Simulation summary

r2SCAN meta-GGA gives monoclinic MoSr₃N₄ (space group C2/c) a shear modulus of 30 GPa and a Young's modulus of 79 GPa.

r2SCAN meta-GGA predicts that orthorhombic NiFe₂ (space group Cmcm) has a shear modulus of 67 GPa and a Young's modulus of 179 GPa.

r2SCAN meta-GGA predicts that orthorhombic AlY₃Se₆ (space group Cmc2₁) has a shear modulus of 27 GPa and a Young's modulus of 71 GPa.

r²SCAN+rVV10 predicts that orthorhombic SnHf₂Sc (space group Cmcm) has a shear modulus of 53 GPa and a Young's modulus of 133 GPa.

r²SCAN+U gives triclinic Mo₃Fe₂AgO₁₂ (space group P1̄) a shear modulus of 26 GPa and a Young's modulus of 66 GPa.

r2SCAN meta-GGA predicts that cubic Rh₂CuTe₄ (space group Fd3̄m) has a shear modulus of 25 GPa and a Young's modulus of 69 GPa.

r²SCAN+rVV10 predicts that orthorhombic Pd₂Se (space group Pnma) has a shear modulus of 20 GPa and a Young's modulus of 58 GPa.

r2SCAN meta-GGA gives tetragonal Hg₅PdPr (space group P4/mmm) a shear modulus of 17 GPa and a Young's modulus of 48 GPa.

DFT (PBEsol) predicts that Mn₂Ta Laves phase has a shear modulus of 96 GPa and a Young's modulus of 257 GPa.

r²SCAN+U predicts that alpha-Fe₂O₃ (space group R3̄c) has a shear modulus of 93 GPa and a Young's modulus of 243 GPa. In experiments on it, the shear modulus is 95.2 GPa (hematite, isotropic polycrystalline average) and the Young's modulus is 228 GPa (298 K).

r2SCAN meta-GGA gives orthorhombic ZrCaO₃ (space group Pnma) a shear modulus of 94 GPa and a Young's modulus of 236 GPa. As measured, it has a Young's modulus of 180 GPa (ceramic).

r2SCAN meta-GGA gives Zr2CdIn (space group P4/mmm) a shear modulus of 42 GPa and a Young's modulus of 111 GPa.

r²SCAN+rVV10 gives monoclinic Sn₂BF₇ (space group P2₁/c) a shear modulus of 10 GPa and a Young's modulus of 25 GPa.

r2SCAN meta-GGA gives rhombohedral ScBi₃O₆ (space group R3̄) a shear modulus of 36 GPa and a Young's modulus of 92 GPa.

r²SCAN+rVV10 gives CrB-type PtHf a shear modulus of 65 GPa and a Young's modulus of 175 GPa.

DFT (PBEsol) gives Hf5Si3N (space group P63/mcm) a shear modulus of 121 GPa and a Young's modulus of 295 GPa.